Computed values

compound  symmetry  system  method  remark  volume [Å³ per atom]  measured
ordered ZnInAsSe0.5S0.5  No. 6  (2+2) SL  SevenNet-0 (machine-learned potential)  -  26  -
SrCo2Ga2  No. 70  -  MACE-MPA-0 (machine-learned potential)  -  19  -
Ni3Li  Pm-3m  -  DFT-r2SCAN  -  11  -
W4Cr  No. 166  -  DFT-PBEsol  -  15  -
HfCo4Zn  No. 216  -  DFT-r2SCAN  doubtful  13  -
zinc-blende GeC  No. 216  -  PET-OMAD-S (machine-learned potential)  -  12  -
Mo2Pd3Au3  No. 47  (1+1) SL  DFT-r2SCAN  -  16  -
ordered Hf0.5Ti0.5Cr2  No. 216  (1+1) SL  DFT-HSE06  -  14  -
WIr2  No. 12  -  DFT-PBEsol  -  15  -
IrCo4  C2/m  -  DFT-PBEsol  -  11  -
Ce2CuAgO2S2  P-4m2  1 + 1 superlattice  DFT-PBEsol  -  16  -
ordered Ta0.25Nb0.75Ni  No. 107  -  DFT-r2SCAN  -  14  -
ordered Ag2SiTe0.5S0.5Se2  No. 26  (2+2) SL  DFT-r2SCAN  -  25  -
zinc-blende ZnSe  No. 216  -  DFT-r2SCAN  -  23  volume 22.76 Å³/atom (diffraction)
LaPd2SbAs  No. 129  -  DFT-PBEsol  -  21  -
ordered BaCuAs0.5Sb0.5  No. 51  -  DFT-r2SCAN  -  27  -